Computed values

fluorite-type CoSi2 (Fm-3m, No. 225), biaxially strained by +1% in the (001) plane by SevenNet-l3i5 (machine-learned potential) (remark: without LO-TO splitting) => highest phonon wavenumber at q = 0 (without LO–TO splitting) 315 cm⁻¹
B2 GaCo (Pm-3m, No. 221), biaxially strained by -4.5% in the (001) plane, cell otherwise fixed by PET-MAD-S 1.6 (machine-learned potential) (remark: without LO-TO splitting) => highest phonon wavenumber at q = 0 (without LO–TO splitting) 306 cm⁻¹
MoAl2 (P4/mmm), +0.75% biaxial strain in the (001) plane by DFT-r2SCAN (remark: without LO-TO splitting) => highest phonon wavenumber at q = 0 (without LO–TO splitting) 370 cm⁻¹
orthorhombic Au2Ag (Immm, No. 71), biaxially strained by -4.5% in the (001) plane by PET-OMat-S (machine-learned potential) (remark: without LO-TO splitting) => highest phonon wavenumber at q = 0 (without LO–TO splitting) 139 cm⁻¹
1T-HfSe2 (P-3m1, No. 164), +1.5% shear deformation between [11-20] and [0001] by PBE+D3(BJ) (remark: without LO-TO splitting) => highest phonon wavenumber at q = 0 (without LO–TO splitting) 219 cm⁻¹
SiGe (P3m1), -1.5% uniaxial strain along [1-100] by Tersoff (force field) (remark: without LO-TO splitting) => highest phonon wavenumber at q = 0 (without LO–TO splitting) 505 cm⁻¹ [measured: Si0.5Ge0.5 (diamond-type random alloy, Fd-3m): highest zone-centre phonon 490 cm⁻¹ (film, 300 K, Raman scattering)]
GaS, sheet, on the lattice of GaSe by rSCAN (remark: without LO-TO splitting) => highest phonon wavenumber at q = 0 (without LO–TO splitting) 341 cm⁻¹
OsAl2 (I4/mmm), -0.8% biaxial strain in the (001) plane by DFT-PBE (remark: without LO-TO splitting) => highest phonon wavenumber at q = 0 (without LO–TO splitting) 456 cm⁻¹
GaN, +3% shear deformation between [1-100] and [0001] by Stillinger-Weber (force field) (remark: without LO-TO splitting) => highest phonon wavenumber at q = 0 (without LO–TO splitting) 868 cm⁻¹ [measured: unstrained GaN (P63mc): highest zone-centre phonon 692 cm⁻¹ (300 K, inelastic x-ray scattering)]
hexagonal PbPt (P6_3/mmc, No. 194) by DFT-PBEsol (remark: without LO-TO splitting) => highest phonon wavenumber at q = 0 (without LO–TO splitting) 169 cm⁻¹
smithsonite (ZnCO3) (R-3c, No. 167), biaxially strained by +1% in the (0001) plane by DFT-PBEsol (remark: without LO-TO splitting) => highest phonon wavenumber at q = 0 (without LO–TO splitting) 1395 cm⁻¹ [measured: unstrained ZnCO3 (R-3c): highest zone-centre phonon 1408 cm⁻¹ (powder, Raman)]
trigonal Ge3Si (P3m1, No. 156) by DFT-r2SCAN (remark: without LO-TO splitting) => highest phonon wavenumber at q = 0 (without LO–TO splitting) 399 cm⁻¹
half-Heusler BiNiMg, P = 3 GPa by CHGNet 0.3.0 (machine-learned potential) (remark: without LO-TO splitting) => highest phonon wavenumber at q = 0 (without LO–TO splitting) 172 cm⁻¹
MoS2, two-dimensional crystal by PET-OMat-S (machine-learned potential) (remark: without LO-TO splitting) => highest phonon wavenumber at q = 0 (without LO–TO splitting) 460 cm⁻¹
L12 ZnPt3 by AM05 (remark: without LO-TO splitting) => highest phonon wavenumber at q = 0 (without LO–TO splitting) 206 cm⁻¹
Pt7GeSi (P3m1) by MACE-MPA-0 (machine-learned potential) (remark: without LO-TO splitting) => highest phonon wavenumber at q = 0 (without LO–TO splitting) 299 cm⁻¹